Compound; Space group; System; observed; Method; Remark; E_vac − E_CBM [eV]
SnSi3(11-20) surface; R3m; H-passivated thin film, t = 8.1 Å; -; r²SCAN; -; 3.4
AlScGaN3(110) surface; I4mm; thickness t = 8.6 Å; -; PW91; -; 2.7
WMoSe3Te; -; sheet; -; HSE06@PBE; doubtful; 3.5
SrCaTi2O6(100) surface; I-42m; thickness t = 5.5 Å; -; r²SCAN; -; 2.3
CdZnTe2; R3m; (11-20) surface, 4.5 Å film; -; PW91; -; 3.4
C(111) surface; Fd-3m; H-passivated thin film, t = 10.3 Å; -; LDA; -; 1.0
Janus SnSSe; P3m1; sheet, 4 layers; -; PBE+rVV10L; doubtful; 5.9
wurtzite ZnO; P63mc; (10-10) surface, 11.4 Å film; electron affinity 4.6 eV ((10-10) face); PBEsol; -; 4.9
In3P2As(11-20) surface; P3m1; thickness t = 4.2 Å; -; HSE06@PBE; -; 3.3
LiInS2; -; slab cut parallel to the (11-20) plane, ~8 Å thick, indexed on the ordered crystal's axes, outermost S replaced by Te; -; PBE+D3(BJ); -; 3.9
zinc-blende SiGe; F-43m; (110) surface, 9.9 Å film, hydrogen-capped; -; HSE06@PBE; -; 3.1
SnSiGe2(11-20) surface; P3m1; H-passivated thin film, t = 6.2 Å; -; rev-vdW-DF2; -; 3.4
Al2S3; R-3c; (10-10) surface, 3.5 Å film; -; HSE06; -; 3.0
wurtzite MgO(11-20) surface; -; thickness t = 6.6 Å; MgO (Fm-3m): electron affinity 0.85 eV; HSE06+D3(BJ); -; 2.2
Pb4SnSe5(11-20) surface; R-3m; thickness t = 8.7 Å; -; LDA; -; 4.0
Ga2AlAs3(100) surface; Imm2; thickness t = 8.1 Å; -; rSCAN; -; 4.0
AgHF2(11-20) surface; R-3m; thickness t = 5.6 Å; -; HSE03; -; 3.4
AlGa3Te2SeS; -; freestanding sheet; -; PBEsol; doubtful; 4.1
B3Sb2As(100) surface; Imm2; thickness t = 7.2 Å; -; r²SCAN; -; 4.6
YNbO4(100) surface; P21; thickness t = 15.3 Å; -; PBEsol; -; 4.2
SnPt2S2Se4; C2; freestanding sheet, 2 monolayers; -; HSE06@PBE; -; 4.3
Ge2SeS; -; freestanding sheet; -; PBE; -; 3.2
NbVO5(010) surface; Cm; thickness t = 9.2 Å; -; PBEsol; -; 5.0
rutile-type ZrO2; P42/mnm; (100) surface, 9.8 Å film; ZrO2 (phase not stated): electron affinity 2.5 eV; HSE06@PBE; -; 2.9